{"formula": "B4 Cr2 In1 V1", "sg": "Pmmm", "xc": "r2SCAN", "D(E) averaged from about 0.2 eV below to about 0.2 eV above EF [states/eV per atom]": 0.487}
{"formula": "Pb2CaB6O12", "sg": "R-3", "case": "-2.25% biaxial strain in the (0001) plane", "xc": "rev-vdW-DF2", "theoretical minimum direct energy gap [eV]": 4.192}
{"formula": "NbInF3", "sg": "Pm-3m", "xc": "vdW-DF3-opt1", "formation enthalpy [eV atom⁻¹]": -1.8}
{"formula": "Rh7 Ti1", "sg": "Fm-3m", "case": "(110) biaxial strain, ε = +2%", "xc": "GFN1-xTB (tight binding)", "cell volume per atom [Å³/atom]": 15}
{"formula": "O8 Sn1 Sr6", "sg": "Fm-3m", "xc": "TPSS", "formation enthalpy [eV atom⁻¹]": -2.6}
{"formula": "Ga4 In1 P5", "sg": "Cm", "xc": "GFN1-xTB (tight binding)", "remark": "without LO-TO splitting", "ω_max(Γ) [cm^-1]": 350}
{"formula": "beta-tellurium(IV) oxide", "case": "+1.6% [001] uniaxial strain", "xc": "DD-r2SCANH", "theoretical minimum direct energy gap [eV]": 4.130, "observed": "unstrained TeO2 (Pbca): optical gap 3.7 eV (optical absorption)"}
{"formula": "Pt3 V2", "sg": "Immm", "case": "(100) biaxial strain, ε = +1.5%", "xc": "MEAM (force field)", "cell volume per atom [Å³/atom]": 14}